First-principles data

ordered IrGa₀.₂Al₀.₈ (space group #123) by hybrid DFT (HSE06) => ΔH_f -1.04 eV atom⁻¹
ordered In₀.₅Ga₀.₅P₀.₇₅Sb₀.₂₅ (space group #8), ε_biax = -1.5% in the (010) plane by DFT-PBEsol => maximum distance from In to its first-shell neighbors 2.693 Å, out-of-plane strain normal to (010) 1.156 %
Bi2AsSeCl (space group I-4m2), at 2 GPa by TPSS => electronic density of states near the Fermi level (within about 0.2 eV) 0.103 states/eV per atom
Ti₃VCN (space group #38) by DFT (r2SCAN) => electronic density of states near the Fermi level (within about 0.2 eV) 0.450 states/eV per atom
Rb2PdPtO4 (space group C2), C2 order by SevenNet-0 (machine-learned potential) => isotropic aggregate V_S 1.517 km s⁻¹, θ_D from the mean sound velocity 179.3 K
In4Ga4Se7Te (space group P3m1) by PET-MAD-S 1.6 (machine-learned potential) (remark: doubtful: it includes the strain energy of another functional's geometry) => ΔH_f -0.63 eV atom⁻¹
ordered BaSe₀.₄S₀.₄Te₀.₂ (space group #71) by PET-OMat-S (machine-learned potential) => volume per atom 37.3 Å3/atom
RuAl₃ (space group #194), ε_biax = +2% in the (112̄0) plane by MACE-MPA-0 (machine-learned potential) => volume per atom 15.7 Å3/atom
ScGaCl₆ (space group #5) by rev-vdW-DF2 => ΔH_f -1.75 eV atom⁻¹
Ti₃Co₄ (space group #139) by PET-OMat-S (machine-learned potential) => isotropic shear modulus μ (Hill approximation) 64.17 GPa, polycrystalline Young's modulus (Hill) 167.8 GPa, elastic stiffness c11 223.3 GPa, elastic stiffness c12 122.1 GPa, elastic stiffness c13 105.3 GPa, elastic stiffness c33 203.1 GPa
Ca₃GeSe₄ (space group #123), same cell size and shape as Ca₃SnSe₄ by DFT (r2SCAN) => elastic stiffness c33 97.37 GPa, elastic stiffness c44 25.75 GPa, Hill-averaged Poisson ratio 0.205, speed of sound (longitudinal, polycrystalline) 4.681 km s⁻¹, isotropic aggregate V_S 2.850 km s⁻¹, θ_D from the mean sound velocity 313.8 K
In₂GeS₄ (space group #119), at 8 GPa by DFT (r2SCAN) => unit cell dimension a 5.208 Å, cell length c 10.07 Å, ρ_calc 5.234 g/cc, mean distance to the closest neighbouring atom 2.527 Å, shortest Ge nearest-neighbour distance 2.504 Å, maximum distance from Ge to its first-shell neighbors 2.604 Å
Ru₂Pt₂PdMn₂Ni (space group #12) by N12 => electronic density of states near the Fermi level (within about 0.2 eV) 1.266 states/eV per atom, spin polarization ratio near the Fermi energy 27.60 %, largest on-site spin moment 3.037 μ_B
Rb₂TeO₂F₄ (space group #87), -2.25% axial strain in the [100] direction by DD-r2SCANH => calculated minimum direct energy gap 8.720 eV, median photon energy of the optical transitions 19.05 eV
Sc₄Zr₂Al₂SiC (space group #139), -1.2% axial strain in the [100] direction by PET-OMat-S (machine-learned potential) => volume per atom 21.0 Å3/atom
IrRh₂Co₂Cu₃ (space group #69) by MACE-MPA-0 (machine-learned potential) => isotropic shear modulus μ (Hill approximation) 79.80 GPa, polycrystalline Young's modulus (Hill) 210.5 GPa, Hill-averaged Poisson ratio 0.319, speed of sound (longitudinal, polycrystalline) 5.118 km s⁻¹, isotropic aggregate V_S 2.639 km s⁻¹, θ_D from the mean sound velocity 376.1 K
CeCu2Si2 (space group I4/mmm) by DFT (r2SCAN) (remark: doubtful: the cells may be in different spin or electronic states, so their differences needn't come from the stated change) => ΔH_f -0.59 eV atom⁻¹
CrPt₃ (space group #139), magnetic ordering: 90° spiral by AM05 => total magnetic moment per atom 0.00 μB/atom [experiment: CrPt3 (Pm-3m): net moment = 0.63 μB/atom (from the magnetisation, on an annealed alloy)]
C8H14O6Te2 (space group P-1) by HSE06+D3 => volume per atom 9.6 Å3/atom
MnFe4Al3 (space group P4/mmm), -1% uniaxial strain along [001] by DFT (LDA) (remark: doubtful) => calculated band gap E_g 0.00 eV
cubic antiperovskite Ca₃GeO (space group #221) by DFT (r2SCAN) => volume per atom 21.0 Å3/atom [experiment: volume = 21.14 Å³/atom (diffraction)]
ZnSc₂GeN₄ (space group #121), same cell size and shape as ZnGa₂GeN₄ by M11 => calculated minimum direct energy gap 9.650 eV
rhombohedral LAO, sheared by +3% between the [0001] and [112̄0] axes by hybrid DFT (HSE06) => calculated minimum direct energy gap 5.035 eV, median photon energy of the optical transitions 10.66 eV [experiment: unstrained LaAlO3 (perovskite, R-3c): band gap = 5.6 eV]
ordered GaP₀.₂₅As₀.₂₅Sb₀.₅ (space group #38), at 1.5 GPa by DFT-PBEsol => volume per atom 24.2 Å3/atom